Computed values

Within revPBE, full-Heusler MnPd2Sn is found to have a mean atomic volume of 17 Å^3/atom. When MnPd2Sn (Fm-3m) is measured, the volume is 16.25 Å³/atom (diffraction).
Within PBE+D3, filled skutterudite CeOs4P12 is found to have a mean atomic volume of 15 Å^3/atom.
ilmenite-type cobalt titanate was studied in PBEsol, where its mean atomic volume equals 10 Å^3/atom. In experiments on CoTiO3 (R-3), the volume is 10.31 Å³/atom (diffraction).
C12A7 (I-4, no. 82) was studied in AM05, where its mean atomic volume equals 15 Å^3/atom.